| Crystal | Symmetry | System | lab value | Method | Remark | Calculated band gap [eV] |
|---|---|---|---|---|---|---|
| MgSnO₂ | P6̄m2, No. 187 | - | - | DFT (PBE) | - | 0.00 |
| ordered ZnSn₀.₅Ge₀.₅O₃ | R3, No. 146 | - | - | HSE06@PBE | - | 3.34 |
| Li2S | Fm-3m | on the lattice of Li2Se | - | HSE06@PBE | - | 4.36 |
| ordered SnTe₁.₅S₀.₅ | Cm, No. 8 | (010) biaxial strain, ε = +3% | - | PBEsol+D3(BJ) | - | 0.00 |
| ordered W₀.₅Mo₀.₅Se₂ | P6̄m2, No. 187 | using the WMoS₄ cell parameters | W0.5Mo0.5Se2 (monolayer, P63/mmc): optical gap = 1.57 eV (monolayer, 300 K, photoluminescence) | HSE06@PBE | - | 0.97 |
| ordered W₀.₅Mo₀.₅S₂ | P6̄m2, No. 187 | (0001) biaxial strain, ε = -1.5% | unstrained W0.5Mo0.5S2 (alloy, P63/mmc): band gap = 1.4 eV (photoluminescence at ambient conditions) | GFN1-xTB (tight binding) | doubtful: it relaxed to a cell whose proportions differ from the given one's by over 8% | 1.26 |
| ordered Ga₀.₄Al₀.₆As | C2, No. 5 | - | - | HSE06@PBE | - | 2.07 |
| WGeSiS6 | P2 | - | - | HSE06@PBE | - | 0.89 |
| Ga₄Al₂P₅As | Pmm2, No. 25 | - | - | DFT (PBE) | - | 1.47 |
| ordered SnS₀.₈₇₅Se₀.₁₂₅ | Fmm2, No. 42 | - | - | HSE06 hybrid DFT | - | 0.79 |
| BaCaTi2O6 | P4mm | - | - | HSE06 hybrid DFT | - | 3.22 |
| AgYS2 | R-3m | - | - | HSE06@PBE | - | 3.10 |
| HfSnSi₂O₈ | I4̄, No. 82 | - | - | HSE06@PBE | - | 4.86 |
| Pb₂ZrSnO₆ | P4/mmm, No. 123 | - | - | B3LYP | - | 4.08 |
| TiMo₂ReS₈ | P6̄m2, No. 187 | sheared by +4.5% between the [112̄0] and [11̄00] axes | - | rev-vdW-DF2 | - | 0.00 |
| In₂YAlN₄ | Cm, No. 8 | - | - | PBE0 | - | 2.49 |
| Ge₅C₃ | P4̄3m, No. 215 | - | - | LDA (VWN) | - | 0.00 |
| PtMo3Se5Te3 | P3m1 | - | - | MS2 | - | 0.00 |
| Ca₂SnSb | Amm2, No. 38 | +2.4% equibiaxial strain in (010), other strain components zero | - | revTPSS | - | 0.00 |
| LaYAl2O6 | Imm2 | +3.6% shear strain between [001] and [100] | - | TPSS | - | 4.24 |
| La2O2Se | P-3m1 | -2% uniaxial strain along [0001] | - | HSE06@PBE | - | 3.75 |
| ordered Cd₀.₇₅Zn₀.₂₅S₀.₇₅Se₀.₂₅ | Pm, No. 6 | - | - | PBE0 | - | 2.95 |
| Cu₂BiSbS₄ | P2₁/m, No. 11 | - | - | r2SCAN+D3(BJ) | - | 0.63 |
| Ag2V3S6Te | P-62m | -2.4% uniaxial strain along [1-100] | - | DFT (PBEsol) | - | 0.00 |
| ZnInGaTe4 | C2 | - | - | r2SCAN meta-GGA | - | 1.40 |
| FeMnCdPb | P4mm | - | - | SCAN | - | 0.00 |
| In2TeSe | R3m | - | - | DFT-LDA | doubtful: the gap is so narrow that the bands may be crossed or inverted | 0.07 |
| yttrium tantalate (YTaO₄) | P4̄m2, No. 115 | P = 5 GPa | YTaO4 (phase not stated) at ambient pressure: optical gap = 5.1 eV (absorbance spectrum) | DFT (PBE) | - | 2.28 |
| ordered H₂Mg₀.₅Zn₀.₅O₂ | C2/m, No. 12 | +0.75% axial strain in the [010] direction | - | HSE06@PBE | - | 4.98 |
| ordered Sn₀.₅Ge₀.₅O₂ | Pmn2₁, No. 31 | (001) biaxial strain, ε = -0.8% | - | HSE06@PBE | - | 2.48 |
| LaPt5 | P6/mmm | +1.8% shear strain between [1-100] and [11-20] | unstrained LaPt5 (CaCu5 type, P6/mmm): band gap = 0 eV (a metal, no gap) | PBE+SOC | - | 0.00 |
| lanthanum niobate (LaNbO₄) | P4̄m2, No. 115 | - | LaNbO4 (C2/c): optical gap = 4.35 eV (from a fit that allows for excitons, at an unstated temperature, by diffuse reflectance, on a powder) | PW91 | - | 1.41 |